Computed values

Within PET-OMat-S (machine-learned potential), trigonal CuLuNCl in P3m1 is found to have a formation energy from the elements of -1.1 eV per atom. GaAlBN3 in P3m1 was studied in MACE-MPA-0 (machine-learned potential), where its formation energy from the elements equals -0.8 eV per atom. Within SCAN, rhombohedral Ni₉Mo₂Ti in R3m (remark: doubtful: it includes the strain energy of another functional's geometry) is found to have a formation energy from the elements of -0.1 eV per atom. Within DFT (PBEsol), Ca2TiNbO6 in P4/mmm is found to have a formation energy from the elements of -3.1 eV per atom. Within PBE+D4, rock-salt RbCl in Fm-3m is found to have a formation energy from the elements of -2.1 eV per atom. As measured, it has a formation enthalpy of -435.4 kJ/mol, or -2.256 eV/atom (B1, 298.15 K). rhombohedral YLaB₆C₆ in R3m was studied in rev-vdW-DF2 (remark: doubtful: it includes the strain energy of another functional's geometry), where its formation energy from the elements equals -0.1 eV per atom. monoclinic AlTlIn₂SbAs₃ in Cm was studied in DFT (PBEsol), where its formation energy from the elements equals -0.1 eV per atom. Within DFT (PBE), tetragonal VTaO₅ in I4mm is found to have a formation energy from the elements of -2.4 eV per atom. tetragonal HfTi₂SrO₆ in P4/mmm was studied in optB88-vdW (remark: doubtful: it includes the strain energy of another functional's geometry), where its formation energy from the elements equals -3.2 eV per atom. Within PET-MAD-S 1.6 (machine-learned potential), a two-dimensional crystal of WTaS₄ is found to have a formation energy from the elements of -1.1 eV per atom. Within SevenNet-l3i5 (machine-learned potential), TaSbS5 in Cmcm is found to have a formation energy from the elements of -0.1 eV per atom. Within r2SCAN meta-GGA, monoclinic VHfCr₄C₄ in C2/m (remark: doubtful: it includes the strain energy of another functional's geometry) is found to have a formation energy from the elements of -0.2 eV per atom. Within WC, monoclinic Al₄Ga₃PAs₆ in Cm (remark: doubtful: it includes the strain energy of another functional's geometry) is found to have a formation energy from the elements of -0.4 eV per atom. Within optB88-vdW, orthorhombic SbNbH₈ in Cmmm is found to have a formation energy from the elements of 0.4 eV per atom. orthorhombic ordered CaZr₀.₅Ti₀.₅O₃ in Pmm2 was studied in DFT (PBEsol), where its formation energy from the elements equals -3.2 eV per atom. Within RPBE, orthorhombic MgSrB₈ in Pmn2₁ (remark: doubtful: it includes the strain energy of another functional's geometry) is found to have a formation energy from the elements of -0.1 eV per atom. Within MACE-MPA-0+D3(BJ) (machine-learned potential), cubic barium hydride in Fm-3m is found to have a formation energy from the elements of -0.6 eV per atom. When BaH2 (Pnma) is measured, the formation enthalpy is -178.7 kJ/mol (298 K, standard enthalpy quoted from the National Bureau of Standards tables). Within PET-MAD-S 1.6 (machine-learned potential), AlB3P4 in Imm2 (remark: doubtful: it includes the strain energy of another functional's geometry) is found to have a formation energy from the elements of 0.2 eV per atom. TaVSe5 in Pm was studied in DFT (PBE) (remark: doubtful: it relaxed to a cell whose proportions differ from the given one's by over 8%), where its formation energy from the elements equals -0.4 eV per atom. LaFeGa3 in P63/mmc was studied in DFT (PBE), where its formation energy from the elements equals -0.5 eV per atom. orthorhombic Sn₂HfSiO₈ in Cmm2 was studied in WC (remark: doubtful: it includes the strain energy of another functional's geometry), where its formation energy from the elements equals -2.3 eV per atom. Zr4O7Se in Pmm2 was studied in r2SCAN meta-GGA (remark: doubtful: it includes the strain energy of another functional's geometry), where its formation energy from the elements equals -3.3 eV per atom. Within vdW-DF2, BaSrHfPbO6 in Pmm2 is found to have a formation energy from the elements of -2.8 eV per atom. Within DFT (PBEsol), rhombohedral ordered Sn₀.₂₅Si₀.₂₅Ge₀.₅ in R3m is found to have a formation energy from the elements of 0.1 eV per atom.